Computed values

Formula & Space group & Case & Functional & Remark & Result & lab value \\
\hline
Sb4SSe3Te2 & #8 & - & HSE06+D3(BJ) & - & theoretical largest energy gap near the Fermi level 0.646 eV; theoretical E_LUMO − E_HOMO 0.646 eV & - \\
herzenbergite (tin monosulfide) & - & Pd_{Sn}, 1 in 16 & HSE06 hybrid DFT & - & theoretical largest energy gap near the Fermi level 0.738 eV; theoretical E_LUMO − E_HOMO 0.738 eV & undoped SnS (orthorhombic, Pnma): band gap = 1.08 eV (single crystal, 300 K, indirect, optical absorption) \\
Al5PSb2As2 & P1 & Ge substituting for Sb (site 1 of 2), 1 in 6 & DFT (PBEsol) & - & theoretical largest energy gap near the Fermi level 0.430 eV; theoretical E_LUMO − E_HOMO 0.000 eV & - \\
LiYS2 & #141 & V_{Y}⁰, 32-atom cell & HSE06 hybrid DFT & - & theoretical largest energy gap near the Fermi level 2.129 eV; theoretical E_LUMO − E_HOMO 0.000 eV; largest atomic spin magnetic moment 0.617 Bohr magnetons & - \\
CsHIF7 & #2 & - & DFT (PBEsol) & - & theoretical largest energy gap near the Fermi level 4.817 eV; theoretical E_LUMO − E_HOMO 4.817 eV & - \\
Hf5S8Se2 & #156 & N_{S} (site 6 of 8), 1 in 24 & HSE06+D3(BJ) & doubtful & theoretical largest energy gap near the Fermi level 0.811 eV & undoped HfS1.6Se0.4 (alloy, P-3m1): band gap = 1.73 eV (300 K, optical absorption edge) \\
SrPbTeO6 & #149 & Pb_{i}⁰, 27-atom cell & DFT (PBEsol) & - & theoretical largest energy gap near the Fermi level 1.274 eV; theoretical E_LUMO − E_HOMO 1.274 eV & - \\
CsC2N5 & #15 & Ge_{C} (3-fold site), 12.5% Ge & DFT (PBEsol) & - & theoretical largest energy gap near the Fermi level 2.530 eV; theoretical E_LUMO − E_HOMO 2.530 eV & - \\